Computed values

LuBS3 (R-3c) was studied in TPSS, where its calculated E_g equals 2.3 eV.
Within LDA, SiC (P3m1) (-1% uniaxial strain along [1-100]) is found to have a calculated E_g (direct) of 2.135 eV. In experiments on unstrained SiC (3C, F-43m), the smallest direct gap is 6.0 eV (298 K).
rutile osmium dioxide (at 15 GPa) was studied in LDA, where its V/N equals 10 Å3/atom. Experiment gives OsO2 (P42/mnm) at ambient pressure a volume of 10.75 Å³/atom (diffraction).
zinc-blende aluminium phosphide (F-43m) was studied in SCAN, where its V/N equals 20 Å3/atom.
Within PBE, hcp lithium metal is found to have a V/N of 20 Å3/atom. When Li (P63/mmc) is measured, the volume is 21.34 Å³/atom (78 K, diffraction).
Within TPSS, GaAlPSb (Pmm2) is found to have a V/N of 25 Å3/atom.
Within PBE, HgZnSSe (R3m) is found to have a formation energy per atom of -0.4 eV atom⁻¹.
Zr2Ag (I4/mmm) (-0.75% biaxial strain parallel to (001)) was studied in AM05, where its V/N equals 21 Å3/atom. In the lab, unstrained Zr2Ag (I4/mmm) shows a volume of 21.08 Å³/atom (diffraction).
discandium carbide (R-3m) was studied in PBEsol, where its phonon-limited in-plane resistivity ρ_ab at room temperature equals 28.29 μΩ-cm, its e-ph resistivity at room temperature (I ∥ c) equals 179.7 μΩ-cm, its electron-phonon mass enhancement parameter λ equals 0.201 and its conduction-electron mean free path at room temperature equals 5.308 nm.
B2NP (P-4m2) was studied in PBE, where its average electron effective mass equals 0.29 m₀.
MoRu2 (I4/mmm) was studied in PBEsol, where its resistivity–mean free path product in the basal plane equals 4.000 10⁻¹⁶ Ω m² and its out-of-plane (c-axis) ρλ product equals 5.206 10⁻¹⁶ Ω m².
GaAlSb2 (P-4m2) was studied in r²SCAN, where its average electron effective mass equals 0.13 m₀.
α-KHF2 (I4/mcm) (at 4 GPa) was studied in PBEsol, where its lattice parameter a equals 5.451 Å, its c lattice constant equals 6.439 Å, its calculated density equals 2.712 g cm⁻³, its mean distance to the closest neighbouring atom equals 1.513 Å, its minimum first-shell coordination distance d_min of K equals 2.631 Å and its d_max from K to its first coordination shell equals 2.631 Å. Experiment gives KHF2 (F5_2 type, I4/mcm) at ambient pressure a = 5.68, c = 6.82 Å. Experiment gives KHF2 (I4/mcm) at ambient pressure a density of 2.37 g/cm³.
2H-tin(IV) sulfide (P-3m1) (-0.75% biaxial strain parallel to (0001)) was studied in PBE+D3(BJ), where its bulk elastic modulus equals 37 GPa. In experiments on SnS2 (berndtite, P-3m1), the bulk modulus is 29 GPa (single crystal, isothermal, linear P-V fit to 5 GPa, static compression).
rock-salt hafnium mononitride (Fm-3m) (-1.2% biaxial strain parallel to (110)) was studied in r²SCAN, where its DOS within ~0.2 eV of E_F equals 0.292 states/eV per atom, its average v_F equals 11.17 10⁵ m/s, its isotropically averaged Drude plasma energy equals 9.422 eV, its ⟨ρλ⟩ (orientational average) equals 6.506 10⁻¹⁶ Ω m², its E_strain equals 5.648 meV atom⁻¹ and its average in-plane stress (tensile positive) equals -6.695 GPa. When HfN (Fm-3m) is measured, the plasma energy is 8.01 eV (film, 295 K, Drude-Lorentz fit to published optical spectra).
Within PBEsol, HfTiN2 (R3m) is found to have a ρ(300 K) of 23 μΩ-cm.
rutile stannic oxide (P42/mnm) (at 1.5 GPa) was studied in PBE+SOC, where its average electron effective mass equals 0.19 m₀. Experimentally, SnO2 (P42/mnm) at ambient pressure has an electron mass of 0.3 m_e (density-of-states).
Al3InSb4 (P-43m) was studied in PBE, where its V/N equals 32 Å3/atom.
MgPbSe2 (P4/mmm) was studied in PET-OMAD-S (machine-learned potential), where its PbSe–MgSe mixing energy (Fm-3m endmembers as reference) equals 115.5 meV atom⁻¹.
La3YN (Pm-3m) was studied in MACE-MPA-0 (machine-learned potential), where its bulk elastic modulus equals 48 GPa.
cubic rubidium selenide was studied in LDA, where its average electron effective mass equals 0.29 m₀.
Within PBE+D3(BJ), Cs3KF4 (Pm-3m) (remark: doubtful: the cell and its end members may not have kept one structure) is found to have a CsF–KF mixing energy (Fm-3m endmembers as reference) of 39.82 meV atom⁻¹.
rock-salt tantalum monocarbide was studied in PBEsol, where its ρ(300 K) equals 15 μΩ-cm. Experimentally, it has a resistivity of 25 μΩ cm (cubic (A1)).
Zr2NbCN2 (I4mm) was studied in PET-OMAD-S (machine-learned potential), where its V/N equals 12 Å3/atom.
Within PET-OMat-S (machine-learned potential), TiVMoC2 (R3m) is found to have a wavenumber of the lowest-lying optical phonon at the Brillouin zone centre (negative if imaginary) of 144.3 cm^-1.
Within PBEsol, Heusler ScPd2Sn is found to have a lattice parameter a of 6.496 Å, a calculated density of 9.124 g cm⁻³ and a mean distance to the closest neighbouring atom of 2.813 Å. Experimentally, it has a = 6.502 Å (polycrystal, powder X-ray diffraction).
Within PBE, TaMo (Pm-3m) is found to have a DOS within ~0.2 eV of E_F of 0.637 states/eV per atom, a polycrystalline shear modulus in the Voigt-Reuss-Hill approximation of 79.84 GPa, a VRH Young's modulus of 214.7 GPa, a single-crystal elastic constant C11 of 377.0 GPa, a single-crystal elastic constant C12 of 156.1 GPa and a single-crystal elastic constant C44 of 64.11 GPa.
CsCl-type potassium iodide was studied in LDA, where its average electron effective mass equals 0.27 m₀. As measured, KI (Fm-3m) has an electron mass of 0.536 m_e (polaron mass, low temperature, cyclotron resonance).
Within GFN1-xTB (tight binding), Al4As3Sb (I-42m) is found to have a single-crystal elastic constant C44 of 32.70 GPa, a Poisson's ratio from the Hill-averaged bulk and shear moduli of 0.340, a Vickers hardness predicted by an empirical model of 3.713 GPa, a v_L (polycrystal) of 4.924 km/s, a transverse wave speed c_T in a polycrystalline solid of 2.425 km/s and an elastic Debye temperature θ_D of 286.9 K.
B1 rubidium hydride was studied in PBEsol, where its polycrystalline shear modulus in the Voigt-Reuss-Hill approximation equals 9.11 GPa, its VRH Young's modulus equals 21.97 GPa, its single-crystal elastic constant C11 equals 28.14 GPa, its single-crystal elastic constant C12 equals 4.57 GPa and its single-crystal elastic constant C44 equals 7.67 GPa.
HfWC2 (P-3m1) was studied in PBEsol, where its calculated density equals 13.78 g cm⁻³, its mean distance to the closest neighbouring atom equals 2.241 Å, its lattice parameter a equals 3.114 Å, its c lattice constant equals 5.543 Å and its average nearest-neighbor distance at the 6-coordinate W site equals 2.210 Å.
3R-cuprous aluminate (at 4 GPa) was studied in PET-OMat-S+D3(BJ) (machine-learned potential), where its V/N equals 10 Å3/atom. Measurements on CuAlO2 (R-3m) at ambient pressure find a volume of 10.04 Å³/atom (diffraction).